Calculated properties

Formula & Space group & Case & Functional & Result & experiment \\
\hline
ZrPbO₄ (110) & I4₁/a & 3.7 Å thin film & r²SCAN+rVV10 & calculated min. direct gap 1.227 eV & - \\
CdHg₂Se₂Te (100) & Cmc2₁ & 19.8 Å thin film & vdW-DF2 & calculated min. direct gap 0.208 eV & - \\
Pb₃SnSe₂Te₂ (010) & Cm & 11.0 Å thin film & PBEsol & calculated min. direct gap 0.413 eV & - \\
RbKCaH₄ (100) & I4mm & 4.4 Å thin film & HSE12s & calculated min. direct gap 4.193 eV & - \\
ordered Mg₀.₅Zn₀.₅O (100) & Pmmn & 7.5 Å thin film & HSE06 & calculated min. direct gap 2.120 eV & Mg0.5Zn0.5O (alloy, P63mc): band gap 4.5 eV (film) \\
NaIn2I3 & Immm & (001) surface, 14.3 Å film & GW (G₀W₀@PBEsol) & calculated min. direct gap 3.294 eV & - \\
Ge₆SnTe₈ & R3̄ & - & HSE06 & calculated min. direct gap 0.484 eV & - \\
ordered Mg₀.₄Zn₀.₆Te (100) & I4̄m2 & 4.4 Å thin film & HSE12 & calculated min. direct gap 3.549 eV & - \\
palladium phosphide sulfide (PdPS) & Pbcn & 2D slab, 2-layer slab & HISS & calculated min. direct gap 2.816 eV & bulk PdPS (Pbcn): band gap 1.4 eV (single crystal, 300 to 450 K, thermal gap, twice the activation energy, resistivity vs temperature) \\
PbCdBr₂I₂ & C2/m & 2D slab, 3-layer slab & HSE06+D3(BJ) & calculated min. direct gap 3.665 eV & - \\
indium tribromide (InBr₃) & C2/m & 2D slab, thickness 1 layer & GW (G₀W₀@PBEsol) & calculated min. direct gap 5.551 eV & - \\
Si₄CGe₃ (112̄0) & P3m1 & 9.2 Å thin film & r²SCAN+rVV10 & calculated min. direct gap 0.583 eV & - \\
InGaBP₃ (010) & Cm & 5.5 Å thin film & HSE06 & calculated min. direct gap 1.294 eV & - \\
magnesium metagermanate (MgGeO₃) & - & (110)-oriented film, ca. 8 Å thick & HISS & calculated min. direct gap 4.604 eV & - \\
Bi₅SbSe₂Te₇ & Cm & 2D slab, thickness 1 layer & HISS & calculated min. direct gap 1.581 eV & - \\
WMo₂S₆ & Cm & 2D slab, 2-layer slab & HSE06+D3(BJ) & calculated min. direct gap 1.648 eV; hole eff. mass (directional harmonic avg.) 1.096 m_e & - \\
GaB₂P₃ (100) & Imm2 & 6.7 Å thin film & HSE06 & calculated min. direct gap 1.312 eV & - \\
Bi₃SbS₂Te₄ & Pm & 2D slab, 2-layer slab & TASK & calculated min. direct gap 0.861 eV & - \\
Al₂GeS (110) & I4̄2d & 3.9 Å thin film & HSE06 & calculated min. direct gap 2.160 eV & - \\
WTiO4 & P21212 & (100) surface, 9.3 Å film & HSE06 & calculated min. direct gap 1.026 eV & - \\
Sr2GeO4 & P21/m & - & HSE06 & calculated min. direct gap 5.361 eV & - \\
Rb2N3I & P4/mbm & (100) surface, 12.4 Å film & HSE06 & calculated min. direct gap 4.894 eV & - \\
RbLi₂F₃ & Immm & - & HISS & calculated min. direct gap 10.64 eV & - \\
ScBi₃Se₆ (010) & P2₁/m & 6.0 Å thin film & HSE06 & calculated min. direct gap 1.474 eV & - \\